DFT results

ordered W0.5Mo0.5N (Pmm2) (-1% biaxial strain parallel to (100)) was studied in LDA (VWN), where its computed VBM–CBM gap equals 0.00 eV.
Sn2SeTe (R-3m) was studied in DFT (PBE), where its lattice constant a equals 4.411 Å, its c equals 21.56 Å, its density equals 6.088 g/cc and its average nearest-neighbour interatomic distance equals 3.084 Å.
Within PET-OMat-S (machine-learned potential), MnSn2 (manganese distannide) (I4/mcm) (uniaxial strain ∥ [100]: +0.5%) is found to have an elastic strain energy of 0.219 meV/atom and a uniaxial stress (+ tensile, − compressive) of 0.692 GPa.
Within PET-OMAD-S (machine-learned potential), ordered Ge0.75Sn0.25 (P-4m2) (uniaxial strain ∥ [110]: -1.2%) is found to have an average volume per atom of 25.5 Å3/atom.
As measured, InGaS3 (P61) has a band gap of 2.73 eV (imaging spectroscopic ellipsometry). InGaS3 (C2/m) was studied in GLLB-SC, where its computed lowest direct bandgap equals 2.038 eV.
Within DFT-LDA, Ta6CN2 (P312) (uniaxial strain ∥ [0001]: -1.2%) is found to have a mean transverse strain ε_trans of 0.354 %.
Within PET-OMat-S (machine-learned potential), IrPd3Si4 (Pm) is found to have a Voigt–Reuss–Hill shear modulus of 66.72 GPa and an E_VRH of 175.6 GPa.
Within DFT (PBE), Nb5MoN6 (P-6m2) is found to have a near-Fermi-level density of states (DOS, window half-width ≈ 0.4 eV) of 0.199 states/eV per atom.
Within PBE+D3, ordered GaP0.25As0.25Sb0.5 (Pm) (uniaxial strain ∥ [100]: -1.2%) is found to have an average volume per atom of 25.7 Å3/atom.
Measurements on unstrained ZnSe (F-43m) find a volume of 22.55 Å³/atom (diffraction). Within SevenNet-0 (machine-learned potential), cubic zinc(II) selenide (-1% biaxial strain parallel to (111)) is found to have an average volume per atom of 23.3 Å3/atom.
FeNiB2 (Pmc21) (-1.6% uniaxial strain along [010]) was studied in PET-OMat-S (machine-learned potential), where its elastic strain energy equals 2.287 meV/atom and its uniaxial stress (+ tensile, − compressive) equals -5.795 GPa.
Experiment gives unstrained Zr (P63/mmc) a volume of 23.28 Å³/atom (diffraction). Within DFT (PBE), α-zirconium (P63/mmc) (uniaxial strain ∥ [11-20]: +2%) is found to have an average volume per atom of 23.6 Å3/atom.
Zr2NCl (P-6m2) (-1.2% biaxial strain in the (0001) plane) was studied in DFT (PBE), where its near-Fermi-level density of states (DOS, window half-width ≈ 0.2 eV) equals 0.341 states/eV per atom, its average vF equals 4.162 10⁵ m/s, its elastic strain energy equals 5.051 meV/atom and its half-trace of the in-plane stress tensor (compression negative) equals -4.431 GPa.
InGaAs2 (Cm) (-2.4% uniaxial strain along [100]) was studied in DFT (PBE), where its elastic strain energy equals 3.995 meV/atom and its uniaxial stress (+ tensile, − compressive) equals -1.956 GPa.
Within DFT (PBEsol), AuAgSn8 (C222) (-0.75% biaxial strain parallel to (001)) is found to have an average volume per atom of 24.8 Å3/atom.
Within DFT-LDA, SnReS4 (P2/m) (at the lattice parameters of SnReSe4) is found to have a near-Fermi-level density of states (DOS, window half-width ≈ 0.2 eV) of 0.719 states/eV per atom, a spin polarization around the Fermi energy of 17.44 % and a largest local magnetic moment (spin contribution) of 0.508 μ_B.